indium gallium aluminum antimonide (In₂Ga₂AlSb₅) (#160), (0001)-plane biaxial strain: +0.75%; r2SCAN (remark: without LO-TO splitting); highest zone-center phonon frequency 315 cm-1
calcium aluminum hafnium oxide (CaAl₂HfO₆) (#123); PBE (remark: without LO-TO splitting); highest zone-center phonon frequency 811 cm-1
tungsten sulfide (WS₂), sheet, -1.5% in-plane biaxial strain; LDA (remark: without LO-TO splitting); highest zone-center phonon frequency 449 cm-1
Pb₄SeSTe₂ (#123); GFN1-xTB (tight binding) (remark: without LO-TO splitting); highest zone-center phonon frequency 123 cm-1
Na₃PS₄ (#114), pressure: 3 GPa; LDA (remark: without LO-TO splitting); highest zone-center phonon frequency 560 cm-1; vs experiment: Na3PS4 (P-421c) at ambient pressure: highest zone-centre phonon = 570 cm⁻¹ (powder, 100 K, Raman)
wurtzite CuH, (101̄0)-plane biaxial strain: +1%; CHGNet 0.3.0 (machine-learned potential) (remark: without LO-TO splitting); highest zone-center phonon frequency 1143 cm-1
SnSi₅C₄Ge₂ (#25); PET-OMat-S (machine-learned potential) (remark: without LO-TO splitting); highest zone-center phonon frequency 701 cm-1
L12 Fe3Pt (Pm-3m), at 3 GPa; MEAM (force field) (remark: without LO-TO splitting); highest zone-center phonon frequency 239 cm-1
Ge₅SiN₈ (#82), +2.25% [100]/[001] shear strain; r2SCAN (remark: without LO-TO splitting); highest zone-center phonon frequency 890 cm-1
tantalum niobium carbide (TaNbC₂) (#187), at the lattice parameters of TaNbN₂; r2SCAN (remark: without LO-TO splitting); highest zone-center phonon frequency 733 cm-1
rubidium platinum iodide (Rb₂PtI₆) (#225); r2SCAN (remark: without LO-TO splitting); highest zone-center phonon frequency 178 cm-1
niobium palladium silicide (NbPdSi₂) (#51); PET-OMat-S (machine-learned potential) (remark: without LO-TO splitting); highest zone-center phonon frequency 392 cm-1
vacancy-ordered double perovskite Cs₂HfI₆; PBEsol (remark: without LO-TO splitting); highest zone-center phonon frequency 151 cm-1
1T-PtSe₂, (0001)-plane biaxial strain: -1%; optB88-vdW (remark: doubtful: it relaxed to a cell whose proportions differ from the given one's by over 8%; without LO-TO splitting); highest zone-center phonon frequency 219 cm-1
YTaO4 (P-4m2); MACE-MPA-0 (machine-learned potential) (remark: without LO-TO splitting); highest zone-center phonon frequency 655 cm-1; vs experiment: YTaO4 (C2/c): highest zone-centre phonon = 825 cm⁻¹ (powder, Raman at room temperature)
SrGaSn intermetallic (#194); MACE-MPA-0 (machine-learned potential) (remark: without LO-TO splitting); highest zone-center phonon frequency 180 cm-1